At the r²SCAN level, Zr2Ti4GeAs2 (Amm2) (at 3 GPa) shows a density of states within about 0.2 eV of the Fermi energy of 0.427 states/eV per atom.
At the HSE06+D3 level, C26H18Se2 (P-1) shows a maximum distance from H to its first-shell neighbors of 1.084 Å.
According to r2SCAN+SOC, Ti6Sn2As (P-62m) has a density of states within about 0.2 eV of the Fermi energy of 0.607 states/eV per atom.
At the MACE-MPA-0 (machine-learned potential) level, CuPt₉Cr₂ (I4/mmm) (I4/mmm atomic arrangement with 67% mixed pairs) shows a G_Hill of 94.29 GPa, an isotropic Young's modulus in the Voigt–Reuss–Hill (VRH) scheme of 249.7 GPa, a highest phonon frequency at q = 0 for the cell used in the calculation of 217.2 1/cm, an energy per atom referenced to the P4/mmm atomic arrangement of 2.781 meV atom⁻¹, a polycrystalline Poisson's ratio ν (Hill average) of 0.324 and a polycrystalline longitudinal elastic wave velocity vl of 4.514 km s⁻¹.
According to HSE06, CrS (P63/mmc) (+2.4% biaxial strain in the (0001) plane) has a magnetic moment per atom of 0.00 μ_B/atom.
According to DSH, NbAlCa₂O₆ (Fm3̄m) has a computed smallest valence-to-conduction band gap at the same k-point of 5.681 eV.
According to HSE06, TiMgF₆ (P3̄1c) ([0001] axis strained by +3%, remaining dimensions unchanged) has a mean nearest-neighbour distance of 1.892 Å, a minimum first-shell coordination distance d_min of Mg of 2.014 Å and a maximum distance from Mg to its first-shell neighbors of 2.014 Å.
According to GW (G0W0@r2SCAN), ordered AlP₀.₂₅As₀.₂₅Sb₀.₅ (Cm) (+3% strain applied along the [001] axis) has a computed smallest valence-to-conduction band gap at the same k-point of 1.737 eV.
According to PET-OMAD-S (machine-learned potential), Mg2Zn3S4Se (Imm2) has a V/N of 21.1 Å³ per atom.
At the LDA level, Rh₄MoTi₅ (P4/mmm) shows a density of states within about 0.2 eV of the Fermi energy of 0.909 states/eV per atom.
At the GGA-PBEsol level, AlInTe₃ (Pm3̄m) shows a heat of formation of 0.05 eV atom⁻¹.
At the PET-OMAD-S (machine-learned potential) level, PX-phase TiPbO₃ (at 15 gigapascals) shows a V/N of 12.3 Å³ per atom. In experiments on TiPbO3 (I4/m) at ambient pressure, the volume is 14.65 Å³/atom (293 K, diffraction).
According to PET-OMat-S (machine-learned potential), Mg3CdHf4Co6 (Pm) has a compression modulus of 109 GPa.
At the LDA level, InB₃N₄ (R3m) (remark: doubtful: it includes the strain energy of another functional's geometry) shows a heat of formation of -0.63 eV atom⁻¹.
According to rev-vdW-DF2, WTa₃ (Immm) (+5.4% shear deformation between [100] and [010]) has a density of states within about 0.2 eV of the Fermi energy of 0.934 states/eV per atom, a ⟨vF⟩ of 4.876 10⁵ m/s, an elastic strain energy of 9.999 meV atom⁻¹ and a shearing stress of 3.455 GPa.
At the r²SCAN level, Sn₇S₆Se (R3̄) (+1.5% (112̄0) biaxial strain) shows a V/N of 25.3 Å³ per atom.
At the MACE-MPA-0 (machine-learned potential) level, TaZnGa2 (P4/mmm) shows a lowest Γ-point phonon frequency excluding acoustic modes (imaginary reported as negative) of 111.7 1/cm.
According to PET-MAD-S 1.6+D3(BJ) (machine-learned potential), GaZnF₅ (Immm) ([100] axis strained by +3%, remaining dimensions unchanged) has an elastic strain energy of 7.427 meV atom⁻¹ and a σ_uniaxial (tensile > 0) of 6.105 GPa.
At the r²SCAN level, Sn₂ZrLa₂ (Immm) shows a V/N of 30.6 Å³ per atom.
At the GGA-PBEsol level, ilmenite SnZnO₃ ([0001] axis strained by +1%, remaining dimensions unchanged) shows a computed band gap Eg of 1.36 eV. Experimentally, unstrained SnZnO3 (R-3) has an optical gap of 3.7 eV (at an unstated temperature, by optical absorption).
According to r²SCAN, CuCaAs (P6₃/mmc) has a heat of formation of -0.95 eV atom⁻¹.
According to PET-MAD-S 1.6+D3(BJ) (machine-learned potential), CS₂ (P4₂/mnm) (at 1.5 gigapascals) has a V/N of 22.0 Å³ per atom.
According to r²SCAN, Ni₃CoCaO₈ (R3̄m) has a magnetic moment per atom of 0.08 μ_B/atom.
According to AM05, PtCo₂SiGe (Amm2) has a computed band gap Eg of 0.00 eV.